## AgRu$_{2}$ (P6$_{3}$/mmc, hexagonal)
HSEsol results
atomic volume: 14.4 A^3/atom

## TiRhAg2 (I4/mmm), at 4.5 GPa
r2SCAN meta-GGA results
atomic volume: 15.2 A^3/atom

## η-AuSn$_{4}$ (Ccce, orthorhombic), biaxially strained by +1.6% in the (001) plane
HSE06 hybrid DFT results
atomic volume: 25.8 A^3/atom
measured: unstrained AuSn4 (Aea2): volume = 24.84 Å³/atom (diffraction)

## V$_{2}$TiMoS$_{8}$ (Pmm2, orthorhombic)
r²SCAN+D3(BJ) results
atomic volume: 17.8 A^3/atom

## SrMg2H6 (P-31m)
SCAN+rVV10 results
atomic volume: 12.8 A^3/atom

## magnesium sesquicarbide (C2/m, monoclinic), +3.6% axial strain in the [001] direction
DFT (PBEsol) results
atomic volume: 10.9 A^3/atom

## Ti2Cr (Cmcm), -1.2% uniaxial strain along [010]
PET-MAD-S 1.6 (machine-learned potential) results
atomic volume: 15.0 A^3/atom

## RuPt$_{7}$ (Fm$\bar{3}$m, cubic)
HSE06 hybrid DFT results
atomic volume: 14.9 A^3/atom

## Hg$_{3}$Zn$_{2}$Se$_{2}$Te$_{3}$ (Imm2, orthorhombic)
SevenNet-0 (machine-learned potential) results
atomic volume: 31.1 A^3/atom

## SrMg2In2 (I4/mmm)
HSE06 hybrid DFT results
atomic volume: 28.8 A^3/atom

## Cs$_{2}$SrH$_{4}$ (I4/mmm, tetragonal)
r2SCAN meta-GGA results
atomic volume: 26.2 A^3/atom

## GaAl$_{2}$N$_{2}$P (P3m1, trigonal)
SevenNet-l3i5 (machine-learned potential) results
atomic volume: 13.6 A^3/atom

## ZrAl2 (P6/mmm), -3% uniaxial strain along [1-100]
DFT (PBEsol) results
atomic volume: 17.4 A^3/atom

## AgHg$_{2}$InS$_{4}$ (I$\bar{4}$2m, tetragonal), +1% axial strain in the [001] direction
PET-MAD-S 1.6 (machine-learned potential) results
atomic volume: 25.4 A^3/atom

## SbNO (Cc)
r2SCAN meta-GGA results
atomic volume: 20.2 A^3/atom

## MgBiO3 (R-3), -2% biaxial strain in the (10-10) plane
BEEF-vdW results
atomic volume: 13.8 A^3/atom

## Pd$_{2}$Ni (I4/mmm, tetragonal)
HSE06 hybrid DFT results
atomic volume: 14.0 A^3/atom

## dicopper tin trisulfide (Imm2, orthorhombic), biaxially strained by -2% in the (001) plane
MACE-MPA-0 (machine-learned potential) results
atomic volume: 20.1 A^3/atom
measured: unstrained Cu2SnS3 (Cc): volume = 20.11 Å³/atom (diffraction)

## nickel monoaluminide (Pmmn, orthorhombic)
DFT-LDA results
atomic volume: 11.5 A^3/atom
measured: NiAl (Pm-3m): volume = 11.96 Å³/atom (diffraction)

## Ti$_{10}$PbSi (C2/m, monoclinic)
HSE06 hybrid DFT results
atomic volume: 17.1 A^3/atom

## Ir$_{2}$Cu$_{2}$Pd (R$\bar{3}$m, rhombohedral)
HSE06 hybrid DFT results
atomic volume: 13.5 A^3/atom

## AuGaSSe (I212121)
WC results
atomic volume: 22.9 A^3/atom

## LiSrAs (P4/nmm, tetragonal)
DFT (PBEsol) results
atomic volume: 22.8 A^3/atom
measured: LiSrAs (Pnma): volume = 23.13 Å³/atom (295 K, diffraction)

## MgMn$_{2}$Zn$_{4}$O$_{7}$ (R3m, rhombohedral)
MACE-MPA-0 (machine-learned potential) results
remark: not the ground state
atomic volume: 12.9 A^3/atom